{"compound": "MgHg4Zn3S8", "space_group": "P3m1, #156", "method": "HSE", "calculated direct band gap [eV]": 1.486}
{"compound": "monoclinic gadolinium oxide", "space_group": "C2/m, #12", "method": "r²SCAN", "remark": "doubtful", "directional harmonic mean hole mass ⟨1/mh*⟩⁻¹ [mₑ]": 1.635}
{"compound": "TiW2Mn", "space_group": "P4/nmm, #129", "system": "+2.4% biaxial strain in the (001) plane", "method": "LAK", "cell volume per atom [Å³/atom]": 15.4}
{"compound": "Ca2Ni2O5", "space_group": "P4/mmm, #123", "system": "+1.2% biaxial strain in the (110) plane", "method": "DFT-LDA", "density of states within about 0.2 eV of the Fermi energy [states/eV per atom]": 0.744}
{"compound": "VHfS4", "space_group": "I-4, #82", "system": "spins alternating (110) planes", "method": "HSE", "calculated band-gap energy [eV]": 1.83}
{"compound": "Ga3AlNAs3", "space_group": "P3m1, #156", "method": "PET-OMat-S (machine-learned potential)", "ΔHf [eV per atom]": -0.18}
{"compound": "Sc2FeAl4Ga2", "space_group": "I4/mmm, #139", "method": "SevenNet-l3i5 (machine-learned potential)", "incompressibility [GPa]": 94}
{"compound": "SrCuSeF", "space_group": "P4/nmm, #129", "system": "+0.75% biaxial strain in the (001) plane", "method": "r²SCAN", "cell volume per atom [Å³/atom]": 18.3, "expt.": "unstrained SrCuSeF (P4/nmm): volume = 18.25 Å³/atom (diffraction)"}
{"compound": "Sc2W2BC2", "space_group": "P1", "system": "+1.6% biaxial strain in the (001) plane", "method": "r2SCAN+SOC", "calculated band-gap energy [eV]": 0.00}
{"compound": "indium monosulfide (InS)", "space_group": "P-3m1, #164", "method": "rev-vdW-DF2", "incompressibility [GPa]": 29}
{"compound": "In8AlGaP6Sb4", "space_group": "C2, #5", "method": "r²SCAN", "cell parameter a [Å]": 6.076, "b-axis lattice constant [Å]": 30.43, "c lattice constant [Å]": 6.075, "calculated density [g/cm3]": 4.992, "average nearest-neighbor distance [Å]": 2.601, "conventional unit cell angle β [degrees]": 90.32}
{"compound": "Fe2Co4Si3Ge", "space_group": "Pmm2, #25", "system": "+2% uniaxial strain along [001]", "method": "GGA-PBEsol", "net magnetic moment μ [Bohr magnetons per atom]": 0.45}
{"compound": "CsErSe2", "space_group": "R-3m, #166", "method": "MACE-MPA-0 (machine-learned potential)", "remark": "without LO-TO splitting", "highest-frequency Γ mode without LO–TO splitting [cm-1]": 167}
{"compound": "BaSrAu3Pb4As", "space_group": "Pmm2, #25", "method": "DFT-LDA", "cell volume per atom [Å³/atom]": 26.9}
{"compound": "Re2MoSe2Te4", "space_group": "P3m1, #156", "method": "HSE", "remark": "doubtful: it includes the strain energy of another functional's geometry", "ΔHf [eV per atom]": -0.07}
{"compound": "Ta7W", "space_group": "C2/m, #12", "method": "SG4", "density of states within about 0.2 eV of the Fermi energy [states/eV per atom]": 1.135}
{"compound": "Al2Te5", "space_group": "Cmc21, #36", "system": "on the lattice of In2Te5", "method": "r2SCAN+rVV10", "average nearest-neighbor distance [Å]": 2.675, "average nearest-neighbor distance at the 4-coordinate Al site [Å]": 2.676}
{"compound": "ZrFeCo4", "space_group": "F-43m, #216", "method": "r²SCAN", "net magnetic moment μ [Bohr magnetons per atom]": 1.45}
{"compound": "Au2Cu4Sn3", "space_group": "C2/m, #12", "method": "GGA-PBEsol", "density of states within about 0.2 eV of the Fermi energy [states/eV per atom]": 0.299}
{"compound": "Ag2HgGeS2Se2", "space_group": "Fmm2, #42", "method": "GGA-PBEsol", "min. optical phonon freq. at Γ (imag. as negative) [cm-1]": 16.63}
{"compound": "NiCo4Ge2", "space_group": "R-3m, #166", "method": "r²SCAN", "net magnetic moment μ [Bohr magnetons per atom]": 0.39}
{"compound": "Ru2IrO6", "space_group": "P-3m1, #164", "method": "PBEsol+DMFT", "largest lasting magnetic moment of any d shell in the paramagnetic regime [μB]": 0.072, "maximum short-time (τ = 0) d-shell moment [μB]": 1.275, "m*/m_band": 1.074}
{"compound": "ZrSiS4", "space_group": "I41/a, #88", "method": "r2SCAN0", "calculated band-gap energy [eV]": 2.39}
{"compound": "PbPd6Bi", "space_group": "P4/mmm, #123", "method": "r²SCAN", "remark": "doubtful", "density of states within about 0.2 eV of the Fermi energy [states/eV per atom]": 0.478}
{"compound": "CdGeTeO6", "space_group": "P-31m", "method": "HSE06+D3(BJ)", "calculated band-gap energy [eV]": 0.00}
{"compound": "Mo6SnPb", "space_group": "Pm-3, #200", "system": "-0.75% biaxial strain in the (001) plane", "method": "r²SCAN", "density of states within about 0.2 eV of the Fermi energy [states/eV per atom]": 0.550, "ΔE vs. the undeformed cell [meV atom⁻¹]": 2.842, "average of the two in-plane principal stresses (tension taken as positive) [GPa]": -3.422}
{"compound": "InGaNSb", "space_group": "P3m1, #156", "method": "SCAN", "calculated band-gap energy [eV]": 0.00}
{"compound": "Ba4Co4SiGe3", "space_group": "I4mm, #107", "method": "GGA-PBEsol", "density of states within about 0.4 eV of the Fermi energy [states/eV per atom]": 0.781}
{"compound": "Rh3Cd2In", "space_group": "P4/mmm", "method": "DFT-LDA", "ΔHf [eV per atom]": -0.21}
{"compound": "PdAg2Cu3Sn6", "space_group": "P3m1", "method": "PET-OMat-S (machine-learned potential)", "elastic stiffness c44 [GPa]": 28.78, "ν_VRH": 0.384, "longitudinal wave velocity of the polycrystalline aggregate [km/s]": 3.332, "S-wave velocity of the polycrystalline material [km/s]": 1.447, "Debye temperature derived from elastic moduli [K]": 175.9}
{"compound": "Ta2Nb7", "space_group": "C2/m, #12", "system": "at 6 GPa", "method": "HSE", "density of states within about 0.2 eV of the Fermi energy [states/eV per atom]": 1.090}
{"compound": "Mo4V5CrCo2", "space_group": "C2/m, #12", "method": "r²SCAN", "calculated density [g/cm3]": 8.401, "average nearest-neighbor distance [Å]": 2.527, "cell parameter a [Å]": 8.257, "b-axis lattice constant [Å]": 4.809, "c lattice constant [Å]": 8.480, "conventional unit cell angle β [degrees]": 108.4}